Pb4CdSeTe4 (R3m) by revTPSS -> calculated lowest direct band-gap energy E_dir 0.780 eV
Pb2HfTiO6 (Fm-3m), +1.5% biaxial strain in the (001) plane by GW (G0W0@PBE) -> calculated lowest direct band-gap energy E_dir 2.634 eV
Li6O2ClBr (P4/mmm) by GW (G0W0@PBE) -> calculated lowest direct band-gap energy E_dir 6.734 eV
4H-ZnSe (P63mc), +2.4% biaxial strain in the (0001) plane by PBE0@PBE -> calculated lowest direct band-gap energy E_dir 2.902 eV [experimental value: unstrained ZnSe (F-43m): band gap = 2.67 eV (300 K, direct)]
Ga2TeSe, 2D sheet by HSE06@PBE -> calculated lowest direct band-gap energy E_dir 1.987 eV
HfZrO4 (P-4m2), +2.25% shear strain between [110] and [001] by HSE06@PBE -> calculated lowest direct band-gap energy E_dir 6.359 eV
InAlO3 (I4/mcm), on the lattice of LaAlO3 by PBEsol -> calculated lowest direct band-gap energy E_dir 0.348 eV
Ag3AsSe3 (R3c), -1% biaxial strain in the (0001) plane by HSE06@PBE -> calculated lowest direct band-gap energy E_dir 2.027 eV
BaCaZr2O6 (Pmm2) by HSE06@PBE -> calculated lowest direct band-gap energy E_dir 5.521 eV
ZnAl2Se4 (I-4), -2% uniaxial strain along [001] by HSE06@PBE -> calculated lowest direct band-gap energy E_dir 3.002 eV [experimental value: ZnAl2Se4 (I-4): band gap = 3.52 eV (at 13 K, by optical spectroscopy, on a single crystal)]
Mg2CdSn5O8 (Pm), at 4 GPa by HSEsol -> calculated lowest direct band-gap energy E_dir 1.460 eV
AlGaAs2 (P-4m2), +0.8% biaxial strain in the (001) plane by r2SCAN -> calculated lowest direct band-gap energy E_dir 1.554 eV
CdI2-type HfS2, -3% biaxial strain in the (0001) plane by GW (G0W0@PBE) -> calculated lowest direct band-gap energy E_dir 2.448 eV
SnPbO3 (Amm2), on the lattice of SnGeO3 by PBEsol -> calculated lowest direct band-gap energy E_dir 3.094 eV [experimental value: unstrained SnPbO3 (Fd-3m): band gap = 2.8 eV (powder, UV-vis diffuse reflectance)]
ZnSiN2 (R3m), -2.4% biaxial strain in the (0001) plane by HSE06@PBE -> calculated lowest direct band-gap energy E_dir 2.372 eV
Hf3Zr2O10 (R-3m), +4.5% biaxial strain in the (10-10) plane by PBEsol -> calculated lowest direct band-gap energy E_dir 3.495 eV
AlN by GW (G0W0@PBE) -> calculated lowest direct band-gap energy E_dir 5.881 eV [experimental value: band gap = 6.28 eV]
YSc2In3N6 (P3m1) by PW91 -> calculated lowest direct band-gap energy E_dir 1.581 eV
CaZn3Te4 (Amm2) by HSE06@PBE -> calculated lowest direct band-gap energy E_dir 1.812 eV
GeSnSe4, 2D sheet, on the lattice of ZrSnSe4 by HSE06 -> calculated lowest direct band-gap energy E_dir 1.160 eV
ZnO (P63mc) by PBE0@PBE -> calculated lowest direct band-gap energy E_dir 3.208 eV [experimental value: ZnO (wurtzite, P63mc): band gap = 3.4 eV (300 K)]
GaAlBN3 (P3m1), at 10 GPa by HSE06 -> calculated lowest direct band-gap energy E_dir 5.027 eV
Cu2GaAlO4 (C2/m), -0.5% biaxial strain in the (001) plane by PBE -> calculated lowest direct band-gap energy E_dir 1.448 eV
Sc2AlN3 (P-3m1) by GW (G0W0@PBE) -> calculated lowest direct band-gap energy E_dir 2.943 eV